Computed values

Formula; Symmetry; Case; Functional; Remark; Result; lab value
Mg2STe; R3m; +1.5% biaxial strain in the (0001) plane; PET-MAD-S 1.6 (machine-learned potential); -; "directionally averaged lattice thermal conductivity κL at 300 K 12.14 W/m·K; phonon thermal conductivity κph in the plane normal to c at 300 K 13.33 W/m·K; c-axis lattice thermal conductivity at 300 K 9.757 W/m·K; isotopically pure lattice thermal conductivity κ_pure at 300 K, averaged over x, y and z 12.84 W/m·K"; -
Al₅P₄As; Imm2, no. 44; at 2 GPa; PET-MAD-S 1.6 (machine-learned potential); -; "directionally averaged lattice thermal conductivity κL at 300 K 55.77 W/m·K; isotopically pure lattice thermal conductivity κ_pure at 300 K, averaged over x, y and z 55.77 W/m·K"; -
Na₂Al₂P₂S; C2/m, no. 12; -; DFT (r2SCAN); -; "directionally averaged lattice thermal conductivity κL at 300 K 2.230 W/m·K; isotopically pure lattice thermal conductivity κ_pure at 300 K, averaged over x, y and z 2.232 W/m·K"; -
AlB₂As₃; I4̄m2, no. 119; at 5 GPa; DFT-PBEsol; doubtful: two programs disagree under PBEsol; "directionally averaged lattice thermal conductivity κL at 300 K 82.67 W/m·K; c-axis lattice thermal conductivity at 300 K 52.81 W/m·K; isotopically pure lattice thermal conductivity κ_pure at 300 K, averaged over x, y and z 83.94 W/m·K"; -
mercury telluride; F4̄3m, no. 216; uniaxial strain ∥ [111]: +1%; DFT-PBEsol; -; "directionally averaged lattice thermal conductivity κL at 300 K 2.206 W/m·K; phonon thermal conductivity κph in the plane normal to c at 300 K 2.189 W/m·K; c-axis lattice thermal conductivity at 300 K 2.240 W/m·K; isotopically pure lattice thermal conductivity κ_pure at 300 K, averaged over x, y and z 2.216 W/m·K"; "unstrained HgTe (F-43m): thermal conductivity = 0.02 W/(cm K); unstrained HgTe (sphalerite, F-43m): thermal conductivity = 2 W/(m K) (300 K)"
cadmium diarsenide; I4₁22, no. 98; -; DFT (r2SCAN); -; "directionally averaged lattice thermal conductivity κL at 300 K 3.524 W/m·K; phonon thermal conductivity κph in the plane normal to c at 300 K 2.715 W/m·K; c-axis lattice thermal conductivity at 300 K 5.142 W/m·K; isotopically pure lattice thermal conductivity κ_pure at 300 K, averaged over x, y and z 3.549 W/m·K"; -
WSTe; R3m; at 0.5 GPa; PET-MAD-S 1.6+D3(BJ) (machine-learned potential); -; "directionally averaged lattice thermal conductivity κL at 300 K 21.35 W/m·K; phonon thermal conductivity κph in the plane normal to c at 300 K 30.91 W/m·K; c-axis lattice thermal conductivity at 300 K 2.233 W/m·K; isotopically pure lattice thermal conductivity κ_pure at 300 K, averaged over x, y and z 22.44 W/m·K"; -
Cu2GaAlO4; Pmma; -; DFT (r2SCAN); doubtful; "directionally averaged lattice thermal conductivity κL at 300 K 27.39 W/m·K; isotopically pure lattice thermal conductivity κ_pure at 300 K, averaged over x, y and z 27.84 W/m·K"; -
yttrium oxyselenide; P3̄m1, no. 164; uniaxial strain ∥ [112̄0]: -3%; PET-OMAD-S (machine-learned potential); -; "directionally averaged lattice thermal conductivity κL at 300 K 15.27 W/m·K; phonon thermal conductivity κph in the plane normal to c at 300 K 16.29 W/m·K; c-axis lattice thermal conductivity at 300 K 13.22 W/m·K; isotopically pure lattice thermal conductivity κ_pure at 300 K, averaged over x, y and z 15.87 W/m·K"; -
t-zirconia; -; uniaxial strain ∥ [001]: -1%; PET-MAD-S 1.6+D3(BJ) (machine-learned potential); -; "directionally averaged lattice thermal conductivity κL at 300 K 6.346 W/m·K; phonon thermal conductivity κph in the plane normal to c at 300 K 7.163 W/m·K; c-axis lattice thermal conductivity at 300 K 4.711 W/m·K; isotopically pure lattice thermal conductivity κ_pure at 300 K, averaged over x, y and z 6.375 W/m·K"; "unstrained ZrO2 (tetragonal (Y-TZP), P42/nmc): thermal conductivity = 3 W/(m K) (ceramic, yttria-stabilised); unstrained ZrO2 (tetragonal, P42/nmc): thermal conductivity = 2.5 W/(m K) (ceramic, 293 K, Y2O3-stabilised (Y-TZP))"
CdHg₂ZnS₄; R3m, no. 160; -; DFT-PBEsol; doubtful; "directionally averaged lattice thermal conductivity κL at 300 K 1.681 W/m·K; phonon thermal conductivity κph in the plane normal to c at 300 K 1.967 W/m·K; c-axis lattice thermal conductivity at 300 K 1.110 W/m·K; isotopically pure lattice thermal conductivity κ_pure at 300 K, averaged over x, y and z 1.699 W/m·K"; -
Mg₂PbS₃; P3̄m1, no. 164; (0001) in-plane biaxial strain of +1%; PET-OMAD-S (machine-learned potential); -; "directionally averaged lattice thermal conductivity κL at 300 K 2.152 W/m·K; phonon thermal conductivity κph in the plane normal to c at 300 K 2.320 W/m·K; c-axis lattice thermal conductivity at 300 K 1.815 W/m·K; isotopically pure lattice thermal conductivity κ_pure at 300 K, averaged over x, y and z 2.165 W/m·K"; -
Be₃ZnSe₄; P4̄3m, no. 215; at 12 GPa; DFT (r2SCAN); -; "directionally averaged lattice thermal conductivity κL at 300 K 37.86 W/m·K; isotopically pure lattice thermal conductivity κ_pure at 300 K, averaged over x, y and z 44.34 W/m·K"; -
MgCdHg3Te5; R3m; -; DFT-PBEsol; doubtful; "directionally averaged lattice thermal conductivity κL at 300 K 1.515 W/m·K; phonon thermal conductivity κph in the plane normal to c at 300 K 1.773 W/m·K; c-axis lattice thermal conductivity at 300 K 0.999 W/m·K; isotopically pure lattice thermal conductivity κ_pure at 300 K, averaged over x, y and z 1.524 W/m·K"; -
NiAs-type barium oxide; P6₃/mmc, no. 194; -; DFT (r2SCAN); doubtful: two programs disagree under PBEsol; "directionally averaged lattice thermal conductivity κL at 300 K 4.707 W/m·K; c-axis lattice thermal conductivity at 300 K 5.255 W/m·K; isotopically pure lattice thermal conductivity κ_pure at 300 K, averaged over x, y and z 4.719 W/m·K"; BaO (Fm-3m): thermal conductivity = 3 W/(m K) (300 K, experimental value quoted from Landolt-Börnstein)
geikielite (magnesium titanate); R3̄, no. 148; -; PET-MAD-S 1.6 (machine-learned potential); -; "directionally averaged lattice thermal conductivity κL at 300 K 11.82 W/m·K; phonon thermal conductivity κph in the plane normal to c at 300 K 11.86 W/m·K; c-axis lattice thermal conductivity at 300 K 11.74 W/m·K; isotopically pure lattice thermal conductivity κ_pure at 300 K, averaged over x, y and z 11.95 W/m·K"; thermal conductivity = 7.53 W/(m K) (commercial dielectric ceramic grade), thermal conductivity = 6.7 W/(m K) (ceramic, 298 K, 1.7% porosity)